Mo3ReS4Te4 (space group Pm), at 1 GPa by r2SCAN+D3(BJ) → V/N 21 A^3/atom
NiCoS2 (space group P-3m1) by MACE-MPA-0 (machine-learned potential) → V/N 13 A^3/atom
Pb3LaTa3O12 (space group R3m), uniaxial strain ∥ [0001]: +1% by PET-OMAD-S+D3(BJ) (machine-learned potential) → V/N 13 A^3/atom
YAl2 (yttrium dialuminide) (space group Fd-3m), at 2 GPa by r2SCAN → V/N 20 A^3/atom
HfNbC2 (space group Pmmn) by PBE → V/N 12 A^3/atom
hexagonal Na3Sb (space group P63/mmc), at 2 GPa by PBE+D3(BJ) → V/N 26 A^3/atom [observed: Na3Sb (P63/mmc) at ambient pressure: volume = 29.48 Å³/atom (diffraction)]
AgO4I (space group I-42m), under biaxial strain of +2.4% in the (001) plane by PBE+D3 → V/N 17 A^3/atom [observed: unstrained AgO4I (I41/a): volume = 14.51 Å³/atom (diffraction)]
PdSe (space group P63/mmc), -1% uniaxial strain along [0001] by r2SCAN → V/N 18 A^3/atom [observed: unstrained PdSe (P42/mbc): volume = 19.50 Å³/atom (153 K, diffraction)]
FeGe2 (iron digermanide) (space group Fmmm) by PET-OMat-S (machine-learned potential) → V/N 15 A^3/atom
InAlPAs (space group Pmm2), under biaxial strain of -3% in the (001) plane by SevenNet-l3i5 (machine-learned potential) → V/N 24 A^3/atom
RhAl2 (space group Fm-3m) by MACE-MPA-0 (machine-learned potential) → V/N 17 A^3/atom
MoAlN2 (space group P4/mmm) by PBE → V/N 10 A^3/atom
MnCo7 (space group P4/mmm), under biaxial strain of +1% in the (001) plane by MEAM (force field) → V/N 11 A^3/atom
spinel cadmium gallate (space group Fd-3m), under biaxial strain of -0.5% in the (001) plane by MACE-MPA-0 (machine-learned potential) → V/N 12 A^3/atom
Ga5Al3Se6S2 (space group P3m1), under biaxial strain of +1% in the (0001) plane by PBE+D3(BJ) → V/N 24 A^3/atom
BiInO3 (bismuth indate) (space group C2/m) by PBEsol → V/N 15 A^3/atom [observed: BiInO3 (Pna21): volume = 13.99 Å³/atom (diffraction)]
ordered Mg0.5Zn0.5O (space group R-3m), uniaxial strain ∥ [0001]: +3% by PBE → V/N 10 A^3/atom
GeZn2O3 (space group P63mc) by r2SCAN → V/N 14 A^3/atom
LuInGa2O6 (space group R3) by PBEsol → V/N 11 A^3/atom
4H-gold (space group P6_3/mmc), uniaxial strain ∥ [0001]: -1.5% by RPBE → V/N 19 A^3/atom [observed: unstrained Au (Fm-3m): volume = 16.88 Å³/atom (293 K, diffraction)]
ordered PbSe0.6Te0.4 (space group C2/m), under biaxial strain of -2.4% in the (0001) plane by PET-OMat-S (machine-learned potential) → V/N 31 A^3/atom
Au2CuInSn (space group P3m1), under biaxial strain of -1.5% in the (11-20) plane by PBE → V/N 21 A^3/atom
ZnS (space group P63mc), at 12 GPa by PBEsol → V/N 17 A^3/atom [observed: ZnS (4-layer polytype, P63mc) at ambient pressure: volume = 19.81 Å³/atom (diffraction)]
Cd2Mg3S3Se2 (space group R3m) by PBEsol → V/N 25 A^3/atom
KScTi2O6 (space group I-42m) by PBE → V/N 11 A^3/atom
Hg2SSe (space group P3m1) by PW91 → V/N 29 A^3/atom
zincblende manganese mononitride by r2SCAN → V/N 9 A^3/atom
W3MoSe4Te4 (space group P3m1), under biaxial strain of -3% in the (0001) plane by rev-vdW-DF2 → V/N 22 A^3/atom
rocksalt barium sulfide, at 2 GPa by MACE-MPA-0 (machine-learned potential) → V/N 32 A^3/atom [observed: BaS (Fm-3m) at ambient pressure: volume = 32.58 Å³/atom (diffraction)]
NaBeAs (space group P6_3/mmc), input structure in space group P63/mmc by PBE → V/N 19 A^3/atom [observed: volume = 18.85 Å³/atom (diffraction)]
Mn2SnMoO7 (space group Cm) by MACE-MPA-0 (machine-learned potential) (remark: doubtful: it relaxed to a cell whose proportions differ from the given one's by over 8%) → V/N 15 A^3/atom
Zr2Cu (space group I4/mcm) by MACE-MPA-0 (machine-learned potential) → V/N 19 A^3/atom [observed: Zr2Cu (I4/mmm): volume = 19.33 Å³/atom (diffraction)]